First-principles data

When ZrOSe (P4/nmm, No. 129) is calculated with WC, the computed bandgap energy is 0.58 eV. Experiment gives SrZnO2 (Pnma) a band gap of 3.95 eV (nanostructure, optical absorption edge). When SrZnO2 (Pnma, No. 62) is calculated with DD-RSH-CAM+SOC, the computed bandgap energy is 5.41 eV. We ran hybrid DFT (HSE06) on Y4Zr4Pb3Sb (I4mm, No. 107) and found that its computed bandgap energy is 0.00 eV. When In3Al2P2As3 (R3m, No. 160) ((0001) in-plane biaxial strain of +0.5%) is calculated with DFT (PBEsol), the computed bandgap energy is 0.42 eV. When Ga8N5P3 (P3m1, No. 156) is calculated with LAK, the computed bandgap energy is 0.00 eV. We ran DFT (PBEsol) on Ti2N2O (C2/m, No. 12) and found that its computed bandgap energy is 0.49 eV. We ran ωB97X on NaAu (Fm-3m, No. 225) and found that its computed bandgap energy is 4.63 eV. When CaClAt (P4/nmm) is calculated with HSEsol, the computed bandgap energy is 3.76 eV. We ran rev-vdW-DF2 on Rb3AuI2 (I4/mmm) and found that its computed bandgap energy is 2.99 eV. We ran DFT (r2SCAN) on PdCuSb2 (P-3m1, No. 164) and found that its computed bandgap energy is 0.00 eV. When Si3C (P3m1) (at 20 GPa) is calculated with hybrid DFT (HSE06), the computed bandgap energy is 0.00 eV. We ran TM on VS2 (R-3m, No. 166) (with the lattice vectors of TaS2) and found that its computed bandgap energy is 0.00 eV.